Formula, Space group, Case, Functional, Remark, Result, experiment
Ba2CuSe3, P-6, at 4.5 GPa, r2SCAN, -, volume 34.4 Å³/atom, -
Al, R-3m, -, WC, -, density of states within about 0.4 eV of the Fermi level 0.239 states/eV per atom, -
InAlN2, Pna21, -, optB86b-vdW, doubtful: it includes the strain energy of another functional's geometry, energy relative to the Pmc21 structure -24.26 meV/atom, -
Mo2S3Se, R3m, -, MACE-MPA-0+D3(BJ) (machine-learned potential), -, volume 18.2 Å³/atom, -
NaNbCl6, -, sheet, r2SCAN, -, electron affinity 5.39 eV, -
SbBN2, P-6m2, -, LDA, -, density of states within about 0.2 eV of the Fermi level 0.480 states/eV per atom; mean Fermi velocity 5.368 10⁵ m/s, -
CuO, P4/nmm, -, LDA, -, density of states within about 0.2 eV of the Fermi level 0.509 states/eV per atom; mean Fermi velocity 4.705 10⁵ m/s, -
In2Ga2N3As, Pm, -1.5% uniaxial strain along [100], HSE06, "doubtful: the step to a band edge, which was taken from another method's bands, may not hold here", computed band gap 0.00 eV, -
TiBiFe2O6, R3, (0001) in-plane biaxial strain of -2%, PBEsol, -, strain normal to the (0001) plane 2.614 %, -
HfSiC2, R3m, -, r2SCAN, -, computed smallest direct gap 1.575 eV, -
Fe6Ga2C, P4/mmm, -3.6% biaxial strain in the (100) plane, WC, -, density of states within about 0.2 eV of the Fermi level 0.801 states/eV per atom; spin polarisation near the Fermi level -55.88 %; largest spin moment on one atom 1.978 μB, -
RbAuBr3, C2/m, -, revTPSS, -, computed smallest direct gap 0.795 eV, -
HfW3O8, C2/m, -, PBE, -, lowest optical phonon at the zone centre (negative if imaginary) -356.6 cm⁻¹, -
GeGaSbSe4, I-4m2, -, MACE-MPA-0 (machine-learned potential), -, volume 24.5 Å³/atom, -
B2 RuTi, -, -, r2SCAN, -, volume 14.5 Å³/atom, volume = 14.47 Å³/atom (diffraction)
ZnSnO3, R3c, uniaxial strain ∥ [0001]: +0.75%, PBE, -, lattice constant a 5.340 Å; lattice constant c 14.33 Å; density 6.534 g/cm³; mean distance to the nearest neighbour 2.034 Å; shortest distance from Zn to its first shell of neighbours 2.024 Å; longest distance from Zn to its first shell of neighbours 2.024 Å, "unstrained ZnSnO3 (R3c): a = 5.262, c = 14.003 Å (powder)"